Calculated properties

YCoGa5 (space group P4/mmm), +2.25% biaxial strain in the (001) plane / r²SCAN / theoretical energy band gap 0.00 eV [measured: unstrained YCoGa5 (P4/mmm): band gap 0 eV (a metal, no gap)]
Cs6 O1 Se2 (space group P-3m1, No. 164), pressure: 1 GPa / LDA / theoretical energy band gap 2.16 eV
Kr (space group Fm-3m, No. 225) / LDA / Voigt–Reuss–Hill shear modulus 3.27 GPa / polycrystalline Young's modulus (Hill) 8.47 GPa / C11 9.57 GPa / C12 5.67 GPa / C44 4.62 GPa
PdTe2 (space group P-3m1), +1.5% biaxial strain in the (10-10) plane / r2SCAN+SOC / volume per atom 25.8 A^3/atom [measured: unstrained PdTe2 (P-3m1): volume 23.90 Å³/atom (113 K, diffraction)]
Au1 Pt2 Sn4 (space group R-3m, No. 166), +3% (0001) biaxial strain, out-of-plane dimension fixed / r²SCAN / average nearest-neighbor distance 2.807 Å / shortest bond length from Sn to its first coordination sphere 2.760 Å / longest Sn–neighbour distance in the first coordination sphere 3.020 Å
Li2ZnTi3O8 (space group P213), -0.8% biaxial strain in the (001) plane / PET-MAD-S 1.6 (machine-learned potential) / volume per atom 10.3 A^3/atom
C2 Ga1 W3 (space group P6_3/mmc, No. 194) / HSEsol / theoretical energy band gap 0.00 eV
Cu2 Ga2 La1 (space group P4/nmm, No. 129) / r²SCAN / volume per atom 18.3 A^3/atom
Fe12GaGe3 (space group Imm2), spins ferromagnetic / GGA-PBEsol / length of lattice vector a 5.068 Å / lattice constant b 8.264 Å / lattice parameter c 8.776 Å / ρ_calc 8.653 g/cm3 / average nearest-neighbor distance 2.475 Å
Mo1 S6 Ta1 W1 (space group Cm, No. 8) / BEEF-vdW (remark: doubtful: the average over energy may be far from the value at the Fermi level itself, and can even change the other way) / density of states within about 0.2 eV of the Fermi energy 0.312 states/eV per atom
Co3 Ni1 Pd2 Pt2 (space group I-4m2, No. 119), +1.5% (100) biaxial strain, out-of-plane dimension fixed / HSE / spin polarisation of the electronic states near the Fermi level -24.38 % / highest spin moment of any atom 2.562 μ_B
Bi1 Sb1 U1 (space group P4/nmm, No. 129), +3.6% (001) biaxial strain, out-of-plane dimension fixed / HSE / net spin moment 0.00 μB/atom
Co4 Hf1 Sc3 (space group Pmmm, No. 47), +0.75% (001) biaxial strain / BEEF-vdW / density of states within about 0.2 eV of the Fermi energy 0.425 states/eV per atom / spin polarisation of the electronic states near the Fermi level 47.15 % / highest spin moment of any atom 0.635 μ_B
Nb1 W7 (space group P4/mmm, No. 123), pressure: 12 GPa / LDA / density of states within about 0.2 eV of the Fermi energy 0.379 states/eV per atom
Se4 V3 (space group P-1, No. 2), uniaxial [001] strain of -0.75% / GGA-PBEsol / net spin moment 0.00 μB/atom
TiMo2Si3C6 (space group P3m1) / PET-OMat-S (machine-learned potential) / Voigt–Reuss–Hill shear modulus 61.71 GPa / polycrystalline Young's modulus (Hill) 167.6 GPa / C11 309.6 GPa / C12 114.6 GPa / C13 133.7 GPa / C33 403.2 GPa